r2SCAN meta-GGA predicts that In3Ga in Cmmm has a volume of 24.3 Å³ per atom.
SevenNet-l3i5 (machine-learned potential) predicts that Mo6CoAg in Pm-3 has a volume of 15.4 Å³ per atom.
GGA-PBE gives RuAg2Co3 in P3m1 a volume of 13.7 Å³ per atom.
MACE-MPA-0 (machine-learned potential) predicts that In3Cu5O4 in Cm (at 4.5 GPa) has a volume of 15.4 Å³ per atom.
GGA-PBE predicts that In3GaO6 in R3 has a volume of 12.4 Å³ per atom.
PBE+rVV10L predicts that trigonal Te in P3121 (+1.5% uniaxial strain along [11-20]) has a volume of 33.6 Å³ per atom. In experiments on unstrained Te (P3121), the volume is 34.00 Å³/atom (diffraction).
PET-OMat-S+D3(BJ) (machine-learned potential) predicts that HfSnS2Se2 in P3m1 has a volume of 23.6 Å³ per atom.
r2SCAN+D3(BJ) gives Mo2SeTe3 in Pm (-1% biaxial strain in the (001) plane) a volume of 24.2 Å³ per atom.